Computed values

PET-OMat-S (machine-learned potential) gives Y₃PdMg₂ [P4/mmm, tetragonal] a formation enthalpy of -0.36 eV per atom.
DFT (PBEsol) gives LuSe₂ [C2/m, monoclinic] (remark: without LO-TO splitting) a maximum zone-center phonon frequency (no LO-TO splitting) of 283 cm⁻¹.
DFT-LDA predicts that V₂Al [I4/mmm, tetragonal] has an average DOS within approximately ±0.2 eV of the Fermi level of 0.897 states/eV per atom and a mean Fermi velocity ⟨v_F⟩ of 2.882 10⁵ m/s.
DFT (PBEsol) gives ordered Mg₀.₇₅Cd₀.₂₅O [P3m1, trigonal] a formation enthalpy of -2.24 eV per atom.
DFT (PBEsol) gives KYSe2 [P-3m1] a static dielectric constant κ of 12.7.
DFT (PBEsol) predicts that LuZnPO [R-3m] (-2.4% uniaxial strain along [1-100]) has a calculated bandgap of 0.73 eV.
HISS gives YPt₂Si₂ [I4/mmm, tetragonal] a calculated bandgap of 0.00 eV. As measured, YPt2Si2 (P4/nmm) has a band gap of 0 eV (a metal, no gap).
evGW0@PBEsol predicts that In₂C₃N₆ [C2/m, monoclinic] (+3% [100] uniaxial strain) has a calculated bandgap of 2.54 eV.
DFT (PBEsol) gives hexagonal magnesium diboride a V/N of 9.5 A^3/atom. Experimentally, it has a volume of 9.68 Å³/atom (diffraction).
WC predicts that ordered LiSr₀.₅Ca₀.₅Sb [P3̄m1, trigonal] has a calculated bandgap of 0.48 eV.
r2SCAN meta-GGA predicts that cadmium aluminate (CdAl₂O₄) [P4̄2m, tetragonal] has a lowest zone-center optical phonon frequency (negative if imaginary) of 111.8 cm⁻¹.
DFT (PBEsol) predicts that HfZr2TaN4 [P3m1] (remark: without LO-TO splitting) has a maximum zone-center phonon frequency (no LO-TO splitting) of 665 cm⁻¹.
HSE06 hybrid DFT predicts that IrSn2 [Fm-3m] (remark: doubtful: it includes the strain energy of another functional's geometry) has a formation enthalpy of -0.37 eV per atom.
HISS gives InGa5BAs7 [R3m] (+1.5% uniaxial strain along [0001]) a V/N of 22.1 A^3/atom.
DFT (PBEsol) predicts that ZnSiBi₂ [I4̄2d, tetragonal] has a V/N of 30.2 A^3/atom.
r2SCAN meta-GGA gives zinc hexafluorotitanate (ZnTiF₆) [Fm3̄m, cubic] ((001) biaxial strain, ε = -1.5%) a V/N of 14.2 A^3/atom.
DFT (PBEsol) gives CsRb₂InBr₃Cl [Pm, monoclinic] ((001) biaxial strain, ε = +1.6%) a V/N of 39.6 A^3/atom.
r²SCAN+D4 gives La₂SeSCl₂ [Pmn2₁, orthorhombic] a harmonic mean of the directional hole effective masses of 0.750 m0 and a maximum phonon frequency at Γ (simulation cell) of 254.0 cm⁻¹.
r2SCAN meta-GGA predicts that ordered Mg₀.₇₅Zn₀.₂₅O [C2/m, monoclinic] ((010) biaxial strain, ε = +0.8%) has a V/N of 9.5 A^3/atom.
r2SCAN meta-GGA predicts that OsIn3 [P42/mnm] (remark: without LO-TO splitting) has a maximum zone-center phonon frequency (no LO-TO splitting) of 232 cm⁻¹.
DFT (PBEsol) predicts that Rb₂CuBi [Cmcm, orthorhombic] has an electron band mass of 0.18 m0.
HSE06 hybrid DFT gives Y₃Pt₂CuAl₃ [P6̄2m, hexagonal] (remark: doubtful: it includes the strain energy of another functional's geometry) a formation enthalpy of -1.00 eV per atom.
optB88-vdW gives HfTiSi [I4/mmm, tetragonal] (remark: doubtful: it includes the strain energy of another functional's geometry) a formation enthalpy of -0.68 eV per atom.
r2SCAN meta-GGA predicts that Li₂ZnSiSe₄ [I4̄, tetragonal] has a V/N of 22.7 A^3/atom.
r²SCAN+D3(BJ) gives IrRh₂P₃I₅Cl [Cm, monoclinic] a formation enthalpy of -0.54 eV per atom.
HSEsol gives CaSnPbTe₃ [Imm2, orthorhombic] a calculated bandgap of 1.25 eV.
DFT (PBEsol) predicts that LiNi₂P₂ [I4/mmm, tetragonal] has an average DOS within approximately ±0.2 eV of the Fermi level of 0.500 states/eV per atom, a VRH shear modulus G of 46.59 GPa, a polycrystalline Young's modulus (Hill) of 125.3 GPa, a c11 of 214.9 GPa, a c12 of 63.05 GPa and a c13 of 102.5 GPa.
DFT-LDA predicts that AgInSeS [I2₁2₁2₁, orthorhombic] (remark: doubtful: it includes the strain energy of another functional's geometry) has a formation enthalpy of -0.40 eV per atom.
optB86b-vdW gives Sr2H4SeS3 [Cm] (-3% uniaxial strain along [001], other dimensions held) a calculated direct gap E_g,dir of 3.348 eV.
MS2 gives LiPd₂Sn [Fm3̄m, cubic] a calculated bandgap of 0.00 eV.
DFT (PBEsol) predicts that V₂Pt [Fmmm, orthorhombic] has a V/N of 13.7 A^3/atom.
WC gives As₂Al₂N₃P [Pmm2, orthorhombic] an average DOS within approximately ±0.2 eV of the Fermi level of 0.046 states/eV per atom.